alpha-lithium magnesium nitride (F-43m, no. 216) was studied in LDA, where its calculated widest DOS gap near the Fermi level EF equals 2.419 eV and its calculated energy gap between occupied and unoccupied states equals 2.419 eV. As measured, LiMgN (alloy, Fm-3m) has a band gap of 3.2 eV (photoacoustic spectroscopy).
Pt2NiPdGe2 (P-4m2) was studied in GGA-PBEsol, where its calculated VBM–CBM gap equals 0.00 eV.
Within BEEF-vdW, Sc5BiSe4 (Immm) (remark: doubtful: it includes the strain energy of another functional's geometry) is found to have a formation energy from the elements of -1.32 eV/atom.
tetragonal Ti₃WAl₂ (P4/mmm, no. 123) was studied in r²SCAN, where its a equals 3.235 angstrom and its c-axis lattice parameter equals 9.230 angstrom.
Within PET-OMat-S (machine-learned potential), Ni2PdCd4 (I4/mmm) is found to have a formation energy from the elements of -0.08 eV/atom.
The (0001) surface plane of trigonal Fe₂Ni₇ (P-31m, no. 162) (film 6.0 angstroms in thickness) was studied in BEEF-vdW, where its DOS within ~0.2 eV of EF equals 1.245 states/eV per atom, its spin polarisation in the vicinity of the Fermi level equals -73.75 % and its largest on-site spin moment equals 2.710 μB.
tetragonal Ag₂GaBO₄ (I-4, no. 82) was studied in GGA-PBEsol (remark: doubtful), where its static dielectric constant κ equals 12.2.
Within r²SCAN+D3(BJ)-ATM, the (11-20) surface plane of rhombohedral potassium hexafluoroarsenate (R-3m, no. 166) (film 15.0 angstroms in thickness) is found to have an E_vac − E_CBM of 3.56 eV.
A Be substitutional on Co (Be_Co) in cubic Laves phase NbCo₂ (on 1 of 16 sublattice sites) was studied in GGA-PBEsol, where its DOS within ~0.4 eV of EF equals 1.417 states/eV per atom.
Within vdW-DF2, a Se substitutional on O (Se_O) (site 2 of 5) in orthorhombic Y₃WO₇ (C222₁, no. 20) (on 1 of 28 sublattice sites) (remark: doubtful: it includes the strain energy of another functional's geometry) is found to have a substitutional energy of 6.60 eV.
An In substitutional on Sn (In_Sn) (5-fold site) in orthorhombic SrRh₂Sn₂ (Cmme, no. 67) (on 1 of 12 sublattice sites) was studied in HSEsol, where its DOS within ~0.4 eV of EF equals 0.390 states/eV per atom.
A Se substitutional on S (Se_S) in orthorhombic CsCuS (Cmcm, no. 63) (on 1 of 12 sublattice sites) was studied in DD-RSH-CAM, where its calculated widest DOS gap near the Fermi level EF equals 4.264 eV and its calculated energy gap between occupied and unoccupied states equals 4.264 eV.
Within GGA-PBEsol, orthorhombic BeZn₂S₃ (Imm2, no. 44) (remark: without LO-TO splitting) is found to have a highest optical phonon frequency at Γ of 545 cm^-1.
Within LMBJ, a neutral vacant H site (Va_H) in hexagonal BaHSI (P6₃mc, no. 186) (cell size N_atoms = 32) (remark: doubtful: differences from other cells or methods may come from unequal k-meshes, smearings or other settings) is found to have a largest on-site spin moment of 0.596 μB.
monoclinic Ta₂Si₃C₅ (Cm, no. 8) was studied in r²SCAN, where its DOS within ~0.4 eV of EF equals 0.347 states/eV per atom.
The (11-20) surface plane of trigonal SrAg₂Te₂ (P-3m1, no. 164) (film 9.3 angstroms in thickness) was studied in HSE, where its ionization potential (IP) equals 4.87 eV.